Calculated properties

formula, symmetry, system, experiment, method, remark, result
Al2GaInO6, #146, -, -, r2SCAN, -, cell volume per atom 9.8 Å3/atom
GeSSeSn, #26, "(110) facet, 5.8 Å thick film", -, PBE, doubtful: it includes the strain energy of another functional's geometry, specific surface energy 0.19 J/m2
titanium(IV) oxide (TiO2), #62, "(001) facet, 13.5 Å thick film", "bulk TiO2 (anatase, I41/amd): smallest direct gap = 3.98 eV (experiment quoted from earlier work)", PBEsol, -, calculated minimum vertical band gap 2.778 eV
MnO2, P42nm, "Nb substituting for Mn, 1 in 12", "undoped MnO2 (β): band gap = 0.26 eV (thermal gap from intrinsic conduction, intrinsic conductivity vs temperature)", PBE, "doubtful: the moment doesn't fit the electron count, so bands are partly filled on this k-mesh", calculated largest energy gap near the Fermi level 0.292 eV; calculated energy of the lowest unoccupied state relative to the highest occupied state 0.000 eV
ordered Hf0.5Zr0.5O2, #88, "(110) facet, 7.1 Å thick film", -, r2SCAN, -, electron affinity (EA) 2.02 eV
AuCu3-type MgPd3, -, "(111) facet, 9.0 Å thick film", -, PBE, doubtful: it includes the strain energy of another functional's geometry, specific surface energy 1.15 J/m2
orthorhombic Ni3Sn2, -, "(001) facet, 8.2 Å thick film", -, PBE, -, WF 4.63 eV
tetragonal tungsten monoboride, -, "(110) facet, 5.5 Å thick film", -, vdW-DF, -, average DOS within approximately ±0.4 eV of the Fermi level 0.457 states/eV per atom